## rutile NbO2 (space group P42/mnm)
DFT (PBE) results
volume: 12.0 Å³ per atom
measured: NbO2 (I41/a): volume 11.72 Å³/atom (diffraction)

## HfTiSi2O8 (space group I-4m2), on the lattice of HfSnSi2O8
PW91 results
theoretical band gap: 2.42 eV

## CoPd3GeSi3 (space group Pm)
PET-OMat-S (machine-learned potential) results
formation energy: -0.48 eV per atom

## CuAl2-type CrSb2 (space group I4/mcm), spins alternating (100) planes
MS2 results
remark: doubtful: it includes the strain energy of another functional's geometry
energy relative to the ferromagnetic start: 69.92 meV per Cr atom

## intermetallic AlAg (space group R-3m)
DFT (PBEsol) results
volume: 16.5 Å³ per atom

## InGa3Se3S (space group P3m1)
revPBE+D3(BJ) results
theoretical band gap: 0.88 eV

## ScAlO3 (space group R32), +2.4% uniaxial strain along [0001]
r2SCAN meta-GGA results
theoretical band gap: 5.00 eV

## yttrium lutetium aluminum oxide YLuAl2O6 (space group I-42m), under 10 GPa pressure
DFT (PBE) results
remark: without LO-TO splitting
highest zone-center phonon frequency: 827 cm⁻¹

## Ge2SiN4 (space group Pm), under biaxial strain of +2% in the (001) plane
SevenNet-l3i5+D3(BJ) (machine-learned potential) results
energy relative to the unstrained cell: 9.606 meV/atom
mean in-plane stress, positive in tension: 6.439 GPa

## CaH2O2, sheet, on the lattice of CdH2O2
MS2 results
hole mass (harmonic mean over directions): 1.315 m_e

## MoS2, sheet, +1.2% biaxial strain in its plane
PET-OMat-S (machine-learned potential) results
energy relative to the unstrained cell: 4.044 meV/atom
mean in-plane stress, positive in tension: 1.806 N/m

## lead mercury fluoride PbHgF3 (space group R3c)
DFT (PBE) results
theoretical band gap: 0.00 eV